DFT results

VInO4-III, biaxially strained by -1.5% in the (100) plane / r2SCAN / V/N: 13.3 Å3/atom [experimental value: unstrained VInO4 (Cmcm): volume 13.53 Å³/atom (diffraction)]